First-principles data

- In2Ga4Se3S3 [Cm], sheet, 1 layer: r²SCAN+D3(BJ) calculated band gap 2.33 eV
- Sn2H, sheet: r²SCAN+rVV10 calculated band gap 0.62 eV
- SnBaO2 [P21/c]: PBE calculated band gap 1.50 eV
- AlSc2N3 [P-3m1]: PW91 calculated band gap 0.44 eV
- ordered Ga0.5Al0.5As [Pmn21]: LDA calculated band gap 1.01 eV
- Pt3S3Te2Se, two-dimensional (2D) nanosheet: HSE06@PBE calculated band gap 1.67 eV
- wurtzite GaAs: HSE06@PBE calculated band gap 1.15 eV [lab value: GaAs (sphalerite, F-43m): band gap = 1.43 eV (at Γ)]
- ZnSiN2 [P3m1], (11-20)-oriented surface, 7.6 Å thick layer: optB88-vdW calculated band gap 1.03 eV
- MgCdI4, sheet: HSE06@PBE calculated band gap 3.23 eV
- ε-GaTe, two-dimensional (2D) nanosheet, 1L: HSE06@PBE calculated band gap 2.07 eV [lab value: GaTe (C2/m): band gap = 1.67 eV (nanostructure, 4 layers, room-temperature photoluminescence peak)]
- diamond (C), (110)-oriented surface, film thickness: 16.4 Å, termination: H: PBE0@PBE calculated band gap 3.34 eV [lab value: bulk C (diamond, Fd-3m): band gap = 5.3 eV (0 K)]
- monoclinic NbAlO4, (100)-oriented surface, 11.7 Å thick layer: HSE06 calculated band gap 4.87 eV